Simulation summary

According to DFT-PBEsol, Sr$_2$Pd$_3$ZnGe$_4$ (P-4m2, No. 115) has a cell volume per atom of 19.4 Å3/atom.

According to SCAN+rVV10, Fe3Al (Fm-3m) (-2% biaxial strain in the (111) plane) (remark: doubtful) has a cell volume per atom of 11.5 Å3/atom.

According to DFT-HSE06, Ti2CoPd2Si4 (P-3m1) (+1.6% uniaxial strain along [11-20]) has a cell volume per atom of 15.3 Å3/atom.

According to r2SCAN+rVV10, Pb$_3$Nb$_2$HfO$_9$ (P-3m1, No. 164) has a cell volume per atom of 13.5 Å3/atom.

At the DFT-PBEsol level, V$_2$RuPt (Cmmm, No. 65) shows a cell volume per atom of 13.5 Å3/atom.

At the MACE-MPA-0 (machine-learned potential) level, Mg3ZnV2O8 (R-3m) (-1.2% uniaxial strain along [0001]) shows a cell volume per atom of 10.8 Å3/atom.

At the DFT-r2SCAN level, ThRhSb (F-43m, No. 216) shows a cell volume per atom of 25.1 Å3/atom.

According to optPBE-vdW, A15 Nb3Pt (Pm-3n) has a cell volume per atom of 17.6 Å3/atom. Experimentally, Nb3Pt (Pm-3n) has a volume of 17.16 Å³/atom (diffraction).

According to PET-OMAD-S (machine-learned potential), ordered Hf$_{0.5}$Zr$_{0.5}$N (C2/m, No. 12) (biaxial ε$_∥$ = +0.5%, (001) plane) has a cell volume per atom of 11.6 Å3/atom.

According to EAM (force field), Cu$_3$Fe$_2$Co (Pm, No. 6) has a cell volume per atom of 12.0 Å3/atom.

At the EAM (force field) level, W$_2$CoAg (Pmm2, No. 25) shows a cell volume per atom of 16.0 Å3/atom.

At the GFN1-xTB (tight binding) level, Al$_6$NP$_3$As$_2$ (Pm, No. 6) shows a cell volume per atom of 19.8 Å3/atom.